V3CoNi2Si3 [P3m1] | TPSS | calculated energy band gap: 0.00 eV
InGeS3 [C2/m] | PBEsol+D3(BJ) | calculated energy band gap: 0.62 eV
Hf$_{3}$Rh [Cmcm, No. 63] | PBEsol | calculated energy band gap: 0.00 eV
In$_{3}$Ga$_{3}$PSb$_{5}$ [Pmm2, No. 25], -3.6% biaxial strain in the (001) plane, other dimensions held | N12-SX | calculated energy band gap: 0.00 eV
In$_{2}$O$_{3}$ [Cmc2$_{1}$, No. 36], +1.5% biaxial strain in the (001) plane | GW (G0W0@HSE06) | calculated energy band gap: 3.38 eV [experiment: unstrained In2O3 (Ia-3): band gap = 2.7 eV (300 K, indirect)]
Ba$_{2}$Cu$_{6}$In [P$\bar{3}$m1, No. 164] | HISS | calculated energy band gap: 0.00 eV
Y$_{3}$ScO$_{6}$ [R3, No. 146], -1.6% uniaxial strain along [0001] | HSE06 | calculated energy band gap: 6.14 eV
Cs$_{2}$HfClBr$_{5}$ [I4mm, No. 107] | HSE06 | calculated energy band gap: 4.49 eV
alpha-NiMoO$_{4}$, +2.4% biaxial strain in the (100) plane | HSE06 | calculated energy band gap: 4.18 eV [experiment: unstrained NiMoO4 (C2/m): band gap = 2.2 eV]
K$_{2}$NaGeOF$_{5}$ [I4mm, No. 107], +2.25% biaxial strain in the (110) plane | HSEsol | calculated energy band gap: 5.20 eV
YRuPO [P4/nmm, No. 129], -1% biaxial strain in the (001) plane | PBEsol | calculated energy band gap: 0.00 eV
WRuCu [I4mm], +2% biaxial strain in the (110) plane, other dimensions held | rMS-RPBEl | calculated energy band gap: 0.00 eV
Ce$_{4}$Pt$_{3}$AuIn$_{2}$ [Amm2, No. 38] | r2SCAN | calculated energy band gap: 0.00 eV
Fe$_{3}$Pd$_{2}$Ni [C2/m, No. 12], at 9 GPa | HSE12s | calculated energy band gap: 0.00 eV
PtWS4 [R-3m] | HSE06 | calculated energy band gap: 0.00 eV
MgHg$_{3}$S$_{4}$ [R3m, No. 160], +2% uniaxial strain along [1-100] | HSE06 | calculated energy band gap: 0.91 eV
Li2NaTa3O9 [P-3m1] | DD-PBE0 | calculated energy band gap: 3.88 eV
Cd$_{2}$Hg$_{2}$ZnSe$_{3}$S$_{2}$ [Cm, No. 8], +2% biaxial strain in the (100) plane | SCAN+rVV10 | calculated energy band gap: 0.28 eV
In$_{3}$VO$_{7}$ [R3m, No. 160], +2% biaxial strain in the (0001) plane | DD-PBE0 | calculated energy band gap: 4.84 eV
Hf$_{2}$P$_{3}$ [Cmcm, No. 63] | LDA | calculated energy band gap: 0.00 eV
TiSe$_{2}$ [R3m, No. 160] | r2SCAN+D3(BJ) | calculated energy band gap: 0.00 eV [experiment: TiSe2 (1T, normal state (1x1x1), P-3m1): band gap = 0.08 eV (300 K, ARPES)]
C$_{18}$H$_{10}$S$_{4}$ [P$\bar{1}$, No. 2] | GW (G0W0@r2SCAN) | calculated energy band gap: 2.12 eV
Rh$_{2}$CuNiAl$_{2}$ [Fmm2, No. 42] | LDA | calculated energy band gap: 0.00 eV
C$_{10}$H$_{12}$N$_{2}$ [Cc, No. 9], at 1.5 GPa | r2SCAN0 | calculated energy band gap: 4.60 eV
TeSe$_{3}$O$_{8}$ [Pm, No. 6], +1% uniaxial strain along [010] | HSE06+D3(BJ) | calculated energy band gap: 4.80 eV
SnTe [F-43m] | WC | calculated energy band gap: 0.00 eV [experiment: SnTe (NaCl type, Fm-3m): band gap = 0.18 eV (at L)]
Ta$_{3}$Ge [I$\bar{4}$, No. 82], on the lattice of Ta3Si | HSE06 | calculated energy band gap: 0.00 eV [experiment: unstrained Ta3Ge (A15 (Cr3Si type), Pm-3n): band gap = 0 eV (a metal, no gap)]
CdPb$_{4}$Te$_{2}$Se$_{3}$ [Cm, No. 8] | PBEsol | calculated energy band gap: 0.25 eV
orthorhombic ZnGeN$_{2}$, +0.75% uniaxial strain along [100] | HSE06 | calculated energy band gap: 3.26 eV [experiment: unstrained ZnGeN2 (Pna21): band gap = 3.3 eV (approximate value)]
Nb2O5 [Pnma] | HSE06 | calculated energy band gap: 4.45 eV [experiment: Nb2O5 (U3O8 type): band gap = 3.3 eV]
Sc$_{9}$Al$_{3}$N$_{2}$ [P$\bar{3}$m1, No. 164], at 8 GPa | HSE06 | calculated energy band gap: 0.00 eV
C$_{9}$H$_{5}$N [P$\bar{1}$, No. 2], +0.75% biaxial strain in the (001) plane | HSE06+D3(BJ) | calculated energy band gap: 3.81 eV